- Ta₃W₂Ni₄ (P4/mmm, #123): r2SCAN calculated band gap 0.00 eV
- γ-InSe (R3m, #160): DD-r2SCANH with spin-orbit coupling calculated band gap 1.43 eV [measured: band gap 1.32 eV (rhombohedral, indirect)]
- Tl2WO4 (C2): HSE06 calculated band gap 4.09 eV
- Li₁₁AuZr₄Nb₄Te₈O₄₈ (P1, #1): r2SCANh calculated band gap 2.44 eV
- enargite-type Cu₃PSe₄: HSE06 calculated band gap 1.30 eV [measured: band gap 1.35 eV (optical band gap)]
- MgAgAs-type DyPdSb: HSE06 (remark: 4f levels left out) calculated band gap 0.44 eV
- LaPaO₄ (Pbcm, #57): HSE06 calculated band gap 4.70 eV
- Pt₂Se₃S (P-3m1, #164): HSE06 calculated band gap 0.32 eV
- CuAlI₄ (I-4, #82): HSE06 calculated band gap 3.84 eV
- Ag₂HgSnTe₂Se₂ (C2, #5), start: HSE06: GW (G0W0 from HSE06) calculated band gap 0.57 eV
- Ba12Zn12ZrTiS28 (I4/m): HSEsol calculated band gap 2.23 eV
- LaReB₄ (Pbam, #55): r2SCAN+rVV10 calculated band gap 0.00 eV
- Mg8Ni15RhO24 (Cmm2): r2SCAN+U calculated band gap 0.95 eV
- CuMnS₂ (Cm, #8): r2SCAN calculated band gap 0.00 eV
- Co₁₇Ag₂₀GaGe₃ (P-3, #147): r2SCAN calculated band gap 0.00 eV
- Ba₃LaBC₂₅F₅ (R3, #146): r2SCAN calculated band gap 0.00 eV
- m-LaNbO₄: DD-r2SCANH with spin-orbit coupling calculated band gap 6.27 eV [measured: optical gap 4.35 eV (from a fit that allows for excitons, at an unstated temperature, by diffuse reflectance, on a powder)]
- Mg₃Sc₆Hf₂Te₁₆ (C2/m, #12): HSE06 calculated band gap 0.98 eV
- TaSeCl (P2₁/m, #11): vdW-DF-cx calculated band gap 0.00 eV
- Sc2(SeO3)3 (P63/m): r2SCAN+rVV10 calculated band gap 4.55 eV
- CdGaAlSiP₄ (I-4, #82): r2SCAN calculated band gap 1.52 eV
- Y₄Hg₃F₁₈ (I-43m, #217): r2SCAN calculated band gap 3.56 eV
- Ge₂Si (Imma, #74): G0W0 with spin-orbit coupling calculated band gap 1.04 eV
- CuScW₂O₈ (C2/c, #15): HSE06 calculated band gap 1.86 eV